Simulation summary

zirconium tin carbide MAX phase by r2SCAN -> density 7.191 g/cm³, mean distance to the nearest neighbour 2.511 Å, lattice constant a 3.378 Å, lattice constant c 14.63 Å, mean distance from the Sn site to its 6 nearest neighbours 3.102 Å; vs lab value: density = 7.16 g/cm³ (211 MAX phase, theoretical density from lattice parameters), a = 3.36, c = 14.6 Å
MoCo4Pt (F-43m) by MACE-MPA-0 (machine-learned potential) -> lowest optical phonon at the zone centre (negative if imaginary) 41.18 cm⁻¹
PbCd3S3Se (No. 160) by N12 -> electron effective mass 0.28 electron masses
C9H7As3 (No. 2) by HSE06+D3(BJ) (remark: doubtful) -> electron effective mass 1.38 electron masses
anti-CdI2-type CTa2, pressure: 2.5 GPa by r2SCAN -> density of states within about 0.2 eV of the Fermi level 0.223 states/eV per atom, mean Fermi velocity 5.019 10⁵ m/s
ordered Hf0.5Zr0.5Fe2 (No. 164), fixed HfTiFe4 cell by MACE-MPA-0 (machine-learned potential) -> bulk modulus 188 GPa
WO3 (tungsten trioxide) (No. 113), +1% biaxial strain parallel to (110) by r2SCAN -> volume 14.2 Å³ per atom; vs lab value: unstrained WO3 (P21/c): volume = 13.22 Å³/atom (diffraction)
wurtzite zinc sulfide (No. 186) by PBEsol -> hole mass (harmonic mean over directions) 0.438 m_e; vs lab value: hole mass = 0.49 m_e (in the basal plane, top)
MgIn2SeSTe2 (No. 1), 50% unlike-species pairs, P1 ordering by MACE-MPA-0+D3(BJ) (machine-learned potential) -> energy relative to the P1 order with 67% unlike pairs 6.621 meV/atom
FrRb2TaTe4 (No. 121), ordered I-42m structure by r2SCAN -> volume 46.4 Å³ per atom
SnSe (tin selenide) (No. 187) by PBEsol -> elastic Debye temperature 169.2 K; vs lab value: SnSe (Pnma): Debye temperature = 189 K (polycrystal, calorimetric, T^3 term of the low-temperature heat capacity)
Ta4AlW5 (No. 123), +2.4% biaxial strain parallel to (100) by r2SCAN -> lattice constant c 15.76 Å, density 16.39 g/cm³, mean distance to the nearest neighbour 2.789 Å, shortest distance from Al to its first shell of neighbours 2.701 Å, longest distance from Al to its first shell of neighbours 3.356 Å, strain normal to the (100) plane -2.360 %
Ta2RuGe2 (P4/mbm) by r2SCAN -> bulk modulus 210 GPa
CdZr3S (No. 63) by PBEsol -> bulk modulus 117 GPa
ZnSnO3 (zinc metastannate) (No. 140) by HSE06 -> volume 11.7 Å³ per atom
Cr3Fe (No. 63) by r2SCAN (remark: doubtful) -> longest distance from Fe to its first shell of neighbours 2.907 Å